First-principles data

DFT (PBEsol) gives Ni4Ag5Sn3 [P3m1] an average volume per atom of 15.6 A^3/atom.
DFT (PBEsol) predicts that a sheet of MoS2 (+1.2% biaxial strain in its plane) has a m_e* of 0.42 m_e.
DFT (PBE) gives NiCoZnSi [F-43m] (at p = 6 GPa) an average volume per atom of 11.2 A^3/atom.
DFT (PBE) predicts that CdZnTe2 [P3m1] has an average volume per atom of 32.6 A^3/atom.
DFT-LDA predicts that Co3Pt2Ni3 [P-4m2] has an electronic DOS in a window of about ±0.2 eV centered on the Fermi energy of 1.324 states/eV per atom, a spin polarization around the Fermi energy of -55.49 % and a maximum local spin moment of 1.685 Bohr magnetons.
DFT (PBE) predicts that CdHgS2 [P3m1] (uniaxial strain ε = +2% along [0001]) (remark: without LO-TO splitting) has a maximum zone-center phonon frequency (no LO-TO splitting) of 270 cm⁻¹.
DFT (PBEsol) gives Mg6S4SeTe [P3m1] a m_e* of 0.23 m_e.
PBE0 gives SbTaO4 [Cmmm] a calculated band gap E_g of 2.46 eV. Experiment gives SbTaO4 (Pna21) a band gap of 3.7 eV (powder, diffuse reflectance).